First-principles data

Calculations on HfMoSi<sub>4</sub> (No. 123) with PBEsol yield a bulk modulus of 176 GPa.
Calculations on zincblende aluminium phosphide (No. 216) (uniaxial strain ε = +1.6% along [001]) with PBEsol yield a mean electron effective mass of 0.32 electron masses.
With PBEsol, we obtain for hcp Zn (P63/mmc) a resistivity at 300 K of 5.4 μΩ cm. Measurements on it find a resistivity of 5.9 μΩ cm (298 K).
Calculations on CaSe (calcium selenide) (No. 225) (lattice fixed to that of CaS) with GW (G₀W₀@PBE) yield a calculated band gap of 3.08 eV. In experiments on unstrained CaSe (Fm-3m), the band gap is 3.85 eV.
Calculations on beta-lithium aluminide (No. 227) (+2% [110] uniaxial strain, lateral dimensions fixed) with PBE+D3(BJ) yield a density of states within about 0.2 eV of the Fermi level of 0.169 states/eV per atom, a mean Fermi velocity of 5.560 10⁵ m/s, an energy relative to the unstrained cell of 2.056 meV/atom and a uniaxial stress, positive in tension of 2.211 GPa.
With PBEsol, we obtain for Ti<sub>2</sub>CuAl (No. 123) a lowest optical phonon at the zone centre (negative if imaginary) of 167.3 cm⁻¹.
With LDA, we obtain for tetragonal hafnium dihydride a volume of 8.3 Å³ per atom. Measurements on it find a volume of 8.77 Å³/atom (diffraction).
With PBE, we obtain for rutile germanium oxide a volume of 9.7 Å³ per atom. Experimentally, GeO2 (P42/mnm) has a volume of 9.26 Å³/atom (diffraction).
With PW91, we obtain for ordered Sc<sub>0.5</sub>Al<sub>0.5</sub>N (No. 156) (biaxial ε<sub>∥</sub> = +1.6%, (0001) plane) a volume of 12.7 Å³ per atom.
With r2SCAN, we obtain for VWC (Pmn21) a formation energy of -0.39 eV per atom.
Calculations on Cu3Au-type ScPt<sub>3</sub> (uniaxial strain ε = +3% along [001]) with PET-MAD-S 1.6 (machine-learned potential) (remark: without LO-TO splitting) yield a highest zone-center phonon frequency of 209 cm⁻¹.
Calculations on SrPd (Cmcm) with PBEsol yield a formation energy of -0.54 eV per atom.